- aluminium monoxycarbide (P-4m2, No. 115), -2% biaxial strain in the (001) plane: DFT (r2SCAN) lowest optical phonon at the zone centre (negative if imaginary) 302.4 cm⁻¹, mean lattice thermal conductivity at 300 K 59.07 W/(m K), lattice thermal conductivity across the c axis at 300 K 65.92 W/(m K), lattice thermal conductivity along the c axis at 300 K 45.38 W/(m K), mean lattice thermal conductivity at 300 K with a single isotope of each element 59.22 W/(m K)
- CsKAgSb (cesium potassium silver antimonide) (P2_1/m, No. 11): DFT (r2SCAN) energy of formation -0.5 eV/atom
- NaLiTiF6 (sodium lithium titanium fluoride) (P312, No. 149): G0W0+BSE binding energy of the lowest direct exciton 3.609 eV, energy of the lowest bright exciton 7.093 eV, refractive index at 589 nm with excitons 1.507
- TiSi3C4 (P3m1, No. 156): DFT (PBEsol) elastic Debye temperature 766.9 K
- Ga5PAs4 (I-4m2): GFN1-xTB (tight binding) lowest optical phonon at the zone centre (negative if imaginary) 51.50 cm⁻¹
- Ba2V2Se2OF2 (I4/mmm, No. 139), +0.75% uniaxial strain along [100]: DFT (r2SCAN) (remark: not the ground state) volume 19 Å³/atom
- AgAlTe2 (Pmn21), +1.6% biaxial strain in the (100) plane: DFT (LDA) density of states within about 0.2 eV of the Fermi level 0.027 states/eV per atom, energy relative to the unstrained cell 3.558 meV/atom, mean in-plane stress, positive in tension 1.211 GPa
- Al5PBi2Sb2 (R3m), +1.6% biaxial strain in the (0001) plane, other dimensions held: PET-OMat-S (machine-learned potential) energy relative to the unstrained cell 5.370 meV/atom, mean in-plane stress, positive in tension 1.747 GPa
- Ga2Al2Bi3Sb (gallium aluminum bismuth antimonide) (C2, No. 5): DFT (PBEsol) calculated band gap 0.0 eV
- Ag2SiTe3 (P2_1/c, No. 14): hybrid DFT (HSE06) calculated band gap 1.1 eV
- intermetallic MgYCu2 (P4/mmm, No. 123): DFT (PBEsol) resistivity times mean free path, ρλ (mean over directions) 10.81 10⁻¹⁶ Ω m², resistivity times mean free path, ρλ (in the basal plane) 11.36 10⁻¹⁶ Ω m², resistivity times mean free path, ρλ (along c) 9.863 10⁻¹⁶ Ω m², Poisson's ratio (Hill average) 0.309, longitudinal speed of sound in a polycrystal 4.506 km/s, transverse speed of sound in a polycrystal 2.367 km/s
- Cs2PdS2 (cesium palladium sulfide) (Immm, No. 71): DD-r²SCANH calculated smallest direct gap 2.882 eV
- MgZnSn2O6 (magnesium zinc tin oxide) (Imm2, No. 44): hybrid DFT (HSE06) density 4.202 g/cm³, mean distance to the nearest neighbour 1.955 Å, lattice constant a 5.875 Å, lattice constant b 6.387 Å, lattice constant c 8.911 Å, mean distance from Zn to its 5 nearest neighbours 2.074 Å
- intermetallic HfMoNi6 (P-6m2, No. 187): DFT (PBEsol) volume 12 Å³/atom
- HfZr4S3Se7 (P3m1, No. 156), +3% uniaxial strain along [11-20], other dimensions held: r²SCAN+rVV10 calculated band gap 0.7 eV
- Ta2CrMn2Fe (C2/m): DFT (PBEsol) energy of formation -0.2 eV/atom
- Nb3SeS8 (C2/m, No. 12): HSE06+D3(BJ) energy of formation -0.8 eV/atom
- CrB-type yttrium monosilicide: DFT (r2SCAN) lowest optical phonon at the zone centre (negative if imaginary) 152.5 cm⁻¹
- vanadium aluminium carbide MAX phase: DFT (PBEsol) resistivity from phonons at 300 K (in the basal plane) 12.22 μΩ cm, resistivity from phonons at 300 K (along c) 47.69 μΩ cm, electron-phonon coupling constant λ 0.258, electrons' mean free path at 300 K 8.124 nm; vs expt.: resistivity 25 μΩ cm (300 K)
- intermetallic RePt2 (Cmcm, No. 63): r²SCAN+SOC volume 15 Å³/atom
- Mg2Hg2STe3 (Pmm2): hybrid DFT (HSE06) volume 32 Å³/atom
- TiSiTaC3 (Imm2, No. 44): mBEEF density of states within about 0.2 eV of the Fermi level 0.246 states/eV per atom
- Cs2RbKCl4 (cesium rubidium potassium chloride) (P2/m, No. 10): PBEsol+D3(BJ) volume 35 Å³/atom
- Cd3Hg3S2Se4 (P3m1): DFT (PBEsol) shear modulus (Hill average) 14.74 GPa, Young's modulus (Hill average) 40.53 GPa, elastic constant C11 74.64 GPa, elastic constant C12 46.98 GPa, elastic constant C13 39.24 GPa, elastic constant C33 85.26 GPa